Simulation summary

At the PBE level, Cu2CoGeS4 (I-42m) shows a density of 4.36 g/cm³, an energy above competing phases of 60 meV/atom and a cohesive energy of 3.83 eV/atom. As measured, it has a density of 4.348 g/cm³ (tetragonal, from X-ray lattice parameters).
At the r2SCAN level, HfNi4Au (F-43m, no. 216) shows a volume of 12.8 Å³/atom.
According to AFQMC on cohesion (with the RPA's size correction), KAgF4 (C2/m) has a cohesive energy by AFQMC of 2.93 eV per atom and a share of the cohesive energy that comes from correlation of 49 %.
According to r2SCAN, RbAlC4 (P6222, no. 180) has a volume of 28.9 Å³/atom.
At the r2SCAN level, Pt6BeAl (Fm-3m, no. 225) shows a density of 17.50 g/cm³, an energy above competing phases of 98 meV/atom, a cohesive energy of 5.67 eV/atom and a states at Fermi level of 0.68 per eV per atom.
According to HSE06, LiCaAgC4 (C2, no. 5) has a calculated least direct gap of 4.23 eV.
At the HSEsol level, RbLuHfO4 (P21/c, no. 14) shows a volume of 13.9 Å³/atom.
At the PBE level, CdBe4S5 (I-4m2, no. 119) shows a formation energy of -0.93 eV/atom.
At the r2SCAN level, RbCd4S4Br (P3m1) shows a calculated band gap of 1.81 eV.
At the r2SCAN+U level, NiCoGeO4 (Imma, no. 74) shows a formation energy of -1.59 eV/atom.
At the r2SCAN+U level, ramsdellite titania (NM calculation) shows a calculated least direct gap of 3.15 eV. In the lab, TiO2 (anatase, I41/amd) shows a smallest direct gap of 3.5 eV.
According to r2SCAN+rVV10, CsRuO3 (P63/mmc, no. 194) has a magnetic moment of 0.60 μB/atom.
At the r2SCAN+U level, CuMoF6 (P-1, no. 2) shows a density of 4.40 g/cm³ and an energy above competing phases of -25 meV/atom.
At the HSE06 level, Ra2BiScO6 (Fm-3m, no. 225) shows a calculated band gap of 3.15 eV.
According to r2SCAN, Sc2BC2 (I4/mmm) has a volume of 11.8 Å³/atom.
At the r2SCAN level, YbGa (Cmcm, no. 63) shows a density of 8.39 g/cm³, an energy above competing phases of 25 meV/atom, a cohesive energy of 3.03 eV/atom and a states at Fermi level of 1.16 per eV per atom.
At the r2SCAN level, U2Si (C2/m) shows a density of 14.29 g/cm³, a cohesive energy of 5.52 eV/atom and a states at Fermi level of 1.27 per eV per atom.
According to r2SCAN+rVV10, KI (P63/mmc) has a volume of 53.9 Å³/atom. Measurements on KI (Fm-3m) find a volume of 43.78 Å³/atom (diffraction).
According to r2SCAN, LiZnAlF6 (P-31c, no. 163) has a volume of 10.0 Å³/atom.
At the HSE06 level, Y2SbS3I3 (P21/m) shows a calculated band gap of 2.34 eV.
According to PBE, barium platinate (BaPtO3) (P63/mmc, no. 194) has a volume of 15.8 Å³/atom.
According to vdW-DF-cx, magnesium dichloride (MgCl2) (Cmce, no. 64) has a volume of 23.1 Å³/atom. In the lab, MgCl2 (P-3m1) shows a volume of 22.68 Å³/atom (diffraction).
At the r2SCAN level, CsMo2Cl7 (P21/m, no. 11) shows a volume of 27.7 Å³/atom.
At the HSEsol level, CdGa2SiN4 (I-4, no. 82) shows a volume of 11.3 Å³/atom.